First-principles data

* ordered CoNiAs$_{1.5}$P$_{0.5}$ (space group Pmm2), at p = 10 GPa: PET-MAD-S 1.6 (machine-learned potential) atomic volume 12.6 Å^3/atom
* Co$_3$NiSi$_8$ (space group I4/mmm): SevenNet-l3i5 (machine-learned potential) atomic volume 12.9 Å^3/atom
* SrCdAsI (space group Pmm2): SevenNet-l3i5+D3(BJ) (machine-learned potential) (remark: doubtful: it relaxed to a cell whose proportions differ from the given one's by over 8%) atomic volume 39.7 Å^3/atom
* Cd$_2$BiAsS$_6$ (space group P$\bar{3}$1c): PET-MAD-S 1.6 (machine-learned potential) atomic volume 25.2 Å^3/atom
* bismuth niobate (BiNbO$_4$) (space group Cmmm): MACE-MPA-0 (machine-learned potential) atomic volume 14.7 Å^3/atom; vs measured: BiNbO4 (P-1): volume = 13.55 Å³/atom (diffraction)
* Be$_2$BiI (space group P3m1): r2SCAN+D3(BJ) atomic volume 26.9 Å^3/atom
* LaFeAl$_2$O$_6$ (space group R32): PET-OMat-S (machine-learned potential) (remark: not the ground state) atomic volume 10.5 Å^3/atom
* PbCd5S2Se4 (space group Cm), -1.5% uniaxial strain along [010]: MACE-MPA-0 (machine-learned potential) atomic volume 30.2 Å^3/atom
* Hf$_6$NiSb$_2$ (space group P$\bar{6}$2m), (0001) biaxial strain, ε = -1%: PBEsol atomic volume 19.8 Å^3/atom
* Pb$_2$ZnN$_2$ (space group I4/mmm): PET-OMAD-S (machine-learned potential) atomic volume 18.0 Å^3/atom
* EuCo2P2 (space group I4/mmm): PBEsol atomic volume 14.0 Å^3/atom
* LiCaAlF6 (space group P-31c), +1% biaxial strain in the (0001) plane: PBE atomic volume 12.2 Å^3/atom; vs measured: unstrained LiCaAlF6 (P-31c): volume = 11.57 Å³/atom (diffraction)
* Sn$_4$Ge$_3$Si$_5$ (space group Cm), (010) biaxial strain, ε = +1%: revPBE atomic volume 29.8 Å^3/atom
* CoPdNi2Ge4 (space group Pm): PBEsol atomic volume 13.7 Å^3/atom
* H4NF (space group P63mc): PET-OMat-S (machine-learned potential) atomic volume 10.2 Å^3/atom; vs measured: volume = 10.17 Å³/atom (diffraction)
* TiMoCoAl (space group Pmmm), (010) biaxial strain, ε = +1.5%: PET-OMat-S (machine-learned potential) atomic volume 14.3 Å^3/atom